{"compound": "tetragonal TiZrN2", "space_group": "P4/mmm, #123", "method": "GGA-PBEsol", "lowest zone-center optical phonon frequency (negative if imaginary) [1/cm]": 225.1}
{"compound": "CrOBr", "system": "isolated sheet", "method": "GGA-PBEsol", "ionization potential (IP) [eV]": 5.13}
{"compound": "rhombohedral HgCdSSe", "space_group": "R3m, #160", "system": "-1.5% axial strain in the [0001] direction", "method": "MACE-MPA-0 (machine-learned potential)", "remark": "without LO-TO splitting", "highest Γ-point phonon frequency [1/cm]": 241}
{"compound": "tetragonal AlAgCo", "space_group": "I4mm, #107", "system": "-1.6% axial strain in the [001] direction", "method": "RPBE", "mean Fermi velocity ⟨vF⟩ [10⁵ m/s]": 4.327}
{"compound": "monoclinic Ga8P5As3", "space_group": "Pm, #6", "method": "r2SCAN+rVV10", "electron band mass [m0]": 0.17}
{"compound": "tetragonal Al2Hf2Gd", "space_group": "P42/mnm, #136", "method": "PBE+U", "a [Å]": 7.845, "unit-cell parameter c [Å]": 7.021}
{"compound": "In2GaAlN4", "space_group": "P3m1", "system": "+2.4% uniaxial strain along [0001], other dimensions held", "method": "PBE0@PBE", "calculated lowest direct bandgap [eV]": 1.886}
{"compound": "orthorhombic Zn3HgS2Se2", "space_group": "Amm2, #38", "system": "biaxially strained by -1% in the (010) plane", "method": "Stillinger-Weber (force field)", "strain energy Es [meV atom⁻¹]": 1.759, "direction-averaged in-plane stress σip (positive for tension) [GPa]": -1.255}
{"compound": "trigonal CuMnTe2", "space_group": "P-3m1, #164", "method": "r²SCAN", "calculated electronic band gap [eV]": 0.00}
{"compound": "cubic ErS", "space_group": "F-43m, #216", "system": "biaxially strained by -2.25% in the (001) plane", "experimental value": "unstrained ErS (Fm-3m): volume = 20.15 Å³/atom (diffraction)", "method": "PET-OMat-S (machine-learned potential)", "V/N [Å^3/atom]": 27.3}
{"compound": "tetragonal HfTiSr2O6", "space_group": "P4mm, #99", "method": "LDA", "remark": "doubtful", "orientationally averaged effective hole mass (harmonic average) [m0]": 1.226}
{"compound": "orthorhombic AlB5P6", "space_group": "Amm2, #38", "method": "PBE+D3(BJ)", "V/N [Å^3/atom]": 16.3}
{"compound": "rhombohedral Nb2Ti3C2N3", "space_group": "R3m, #160", "method": "MACE-MPA-0 (machine-learned potential)", "remark": "without LO-TO splitting", "highest Γ-point phonon frequency [1/cm]": 646}
{"compound": "rhombohedral Zn2AsBr", "space_group": "R3m, #160", "method": "LDA", "lowest zone-center optical phonon frequency (negative if imaginary) [1/cm]": 39.84}
{"compound": "tetragonal ZnCd2MgTe4", "space_group": "I-4, #82", "system": "biaxially strained by -0.5% in the (001) plane", "method": "TASK", "calculated lowest direct bandgap [eV]": 2.524}
{"compound": "1T-SnSSe", "system": "under 1 GPa", "method": "PBE+D3(BJ)", "remark": "without LO-TO splitting", "highest Γ-point phonon frequency [1/cm]": 308}
{"compound": "cubic SnGe", "space_group": "F-43m, #216", "method": "LDA", "a [Å]": 6.057, "theoretical density [g cm⁻³]": 5.718, "mean NN distance [Å]": 2.623}
{"compound": "tetragonal Li3Ag2F5", "space_group": "I4/mmm, #139", "system": "under 4.5 GPa", "method": "LDA", "remark": "doubtful", "density of states N(E) averaged over approximately EF ± 0.2 eV [states/eV per atom]": 0.221}
{"compound": "monoclinic RuHfSn2O6", "space_group": "C2/m, #12", "method": "SevenNet-0 (machine-learned potential)", "lowest zone-center optical phonon frequency (negative if imaginary) [1/cm]": 66.90}
{"compound": "low quartz (SiO2)", "system": "-3% biaxial (0001) strain at constant perpendicular cell length", "method": "MS2", "strain energy Es [meV atom⁻¹]": 8.094, "direction-averaged in-plane stress σip (positive for tension) [GPa]": -2.991}
{"compound": "TiO2(B)", "space_group": "C2/m, #12", "system": "biaxially strained by -1.5% in the (001) plane", "experimental value": "unstrained TiO2 (P42/mnm): volume = 10.40 Å³/atom (diffraction)", "method": "GGA-PBEsol", "V/N [Å^3/atom]": 11.6}
{"compound": "rhombohedral Al3Ga2As5", "space_group": "R3m, #160", "method": "rSCAN", "orientationally averaged effective hole mass (harmonic average) [m0]": 0.211}
{"compound": "orthorhombic Cu5Ir5YNa", "space_group": "Cmm2, #35", "system": "at the lattice parameters of NaYIr5Au5", "method": "GGA-PBE", "density of states N(E) averaged over approximately EF ± 0.4 eV [states/eV per atom]": 0.768}
{"compound": "orthorhombic Sn2PbBaO6", "space_group": "Pmm2, #25", "system": "+2% biaxial (100) strain at constant perpendicular cell length", "method": "GGA-PBE", "remark": "doubtful: the gap is so narrow that the bands may be inverted", "orientationally averaged effective hole mass (harmonic average) [m0]": 1.335}